[RPBE] CrI3 (chromium triiodide), nanosheet: net magnetization = 0.8 Bohr magnetons per atom
[DFT-PBEsol] rhombohedral Zn3InAlO6 (R3m), -3.6% uniaxial strain along [1-100], other dimensions held: strain energy = 11.82 meV atom⁻¹, axial stress under uniaxial loading (tensile positive) = -8.871 GPa
[PET-MAD-S 1.6 (machine-learned potential)] trigonal Ga3PAs2 (P3m1), +0.5% biaxial strain in the (0001) plane: lowest optical phonon frequency at Γ (imaginary shown as negative) = 58.68 cm⁻¹
[SevenNet-0+D3(BJ) (machine-learned potential)] trigonal MgCd2ZnSe4 (P3m1): elastic stiffness c44 = 10.94 GPa, ν_VRH = 0.383, v_L (polycrystal) = 3.677 km s⁻¹, polycrystalline shear wave velocity = 1.600 km s⁻¹, Debye temperature from elastic wave velocities = 180.6 K
[DFT-r2SCAN] szomolnokite (H2FeSO5) (C2/c) (remark: not the ground state): net magnetization = 0.4 Bohr magnetons per atom
[PBE0] orthorhombic W2MoSi6 (C222): calculated VBM–CBM gap = 1.0 eV
[PW91] GeSc2Te4, sheet (remark: doubtful): E_vac − E_F = 4.9 eV
[DFT-r2SCAN] tetragonal RbFe2Bi2 (I4/mmm), spins alternating (001) planes: net magnetization = 0.0 Bohr magnetons per atom
[DFT-PBEsol] tetragonal BaPd2PAs (P4/mmm), +1% biaxial strain in the (001) plane: volume = 21 Å³ per atom
[DFT-PBE] tetragonal BaSrTi2O6 (BST50) (P4/mmm): lattice parameter along the a axis = 3.988 Å, c = 7.972 Å, density = 5.456 g/cm³, avg. NN distance r_NN = 2.146 Å
[DFT (LDA)] tetragonal HfSiO4 (hafnium silicate) (I-4m2), +1.5% biaxial strain in the (001) plane, other dimensions held: lowest optical phonon frequency at Γ (imaginary shown as negative) = 131.8 cm⁻¹, relative permittivity ε_r (electronic contribution, averaged over directions) = 3.899, zero-frequency electronic refractive index (directional average) = 1.974, n_e − n_o = 0.038 [observed: unstrained HfSiO4 (phase not stated): electronic permittivity 3.8]
[rev-vdW-DF2] Al3B5N8 (Pmm2), at 2 GPa: distance from boron to the furthest atom in its first coordination sphere = 1.604 Å, relative change in volume ΔV/V_0 = -4.757 %
[DFT-PBE] orthorhombic In2Al2AsSb3 (Imm2): mean density of states in a window of roughly ±0.2 eV centred on E_F = 0.490 states/eV per atom
[DFT-r2SCAN] cubic Ir (iridium) (Fd-3m): mean density of states in a window of roughly ±0.2 eV centred on E_F = 1.713 states/eV per atom
[DFT-PBE] cubic AgAl5Te8 (F-43m) (remark: doubtful): mean density of states in a window of roughly ±0.4 eV centred on E_F = 0.091 states/eV per atom
[DFT-PBEsol] tetragonal PbCaNb2O6 (P4/mmm): lowest optical phonon frequency at Γ (imaginary shown as negative) = -78.01 cm⁻¹
[DFT-PBE] orthorhombic Cu2InGaSe4 (Ama2): density = 5.384 g/cm³, avg. NN distance r_NN = 2.450 Å, lattice parameter along the a axis = 8.184 Å, b lattice parameter = 8.148 Å, c = 11.61 Å
[DFT-PBEsol] hexagonal BaW6O18 (P6mm), +3% biaxial strain in the (0001) plane, other dimensions held (remark: doubtful): strain energy = 33.82 meV atom⁻¹
[DFT-PBEsol] rock-salt HfN (Fm-3m): bulk modulus K = 292 GPa [observed: bulk modulus 260 GPa]
[PBEsol+U] cubic Zr3GeO8 (P-43m) (remark: doubtful): hole conductivity effective mass (directional harmonic mean) = 2.551 mₑ
[PET-OMAD-S (machine-learned potential)] C, sheet, +2% uniaxial strain in its plane, at right angles to a shortest lattice vector, other dimensions held (remark: without LO-TO splitting): highest-frequency Γ mode without LO–TO splitting = 1530 cm⁻¹
[DFT-r2SCAN] Sr2HfTiO6 (C2/m) (remark: doubtful: it includes the strain energy of another functional's geometry): E_f = -3.6 eV per atom
[GW (G0W0 from PBEsol)] Ga2PAs (P3m1): calculated VBM–CBM gap = 1.5 eV [observed: Ga2PAs (alloy, F-43m): band gap 2.0 eV (300 K)]
[DFT-r2SCAN] Ruddlesden-Popper Sr2ZrO4 (I4/mmm), +0.5% uniaxial strain along [110]: strain energy = 0.144 meV atom⁻¹, axial stress under uniaxial loading (tensile positive) = 0.798 GPa
[DFT-PBE] tetragonal ZrTiO4 (zirconium titanate) (P-4m2): calculated VBM–CBM gap = 2.4 eV [observed: ZrTiO4 (alloy, Pbcn): band gap 3.65 eV (diffuse reflectance at room temperature)]
[MACE-MPA-0 (machine-learned potential)] BaNi2GaSi (I4mm): bulk modulus K = 48 GPa
[PET-MAD-S 1.6+D3(BJ) (machine-learned potential)] cubic GeC7 (P-43m), +1% biaxial strain in the (001) plane: volume = 7 Å³ per atom
[DFT-PBEsol] Fe5Co3Pd2 (P4/mmm): mean density of states in a window of roughly ±0.2 eV centred on E_F = 0.820 states/eV per atom, near-E_F spin polarization = -64.72 %, maximum local spin moment = 2.977 μB
[DFT (LDA)] trigonal InGa3Se3S (P3m1), +1.2% biaxial strain in the (0001) plane: average electron effective mass = 0.07 mₑ
[DFT-PBEsol] LaScBr4Cl2 (Pm), -1.5% uniaxial strain along [001] (remark: doubtful): average electron effective mass = 2.01 mₑ
[DFT-PBEsol] tetragonal NaFeAs (sodium iron arsenide) (P4/nmm), +2.4% biaxial strain in the (001) plane: strain component in the direction normal to (001) = -2.500 %
[DFT (LDA)] 10H-zinc sulfide: hole conductivity effective mass (directional harmonic mean) = 0.392 mₑ [observed: ZnS (phase not stated): hole mass 0.59 m_e]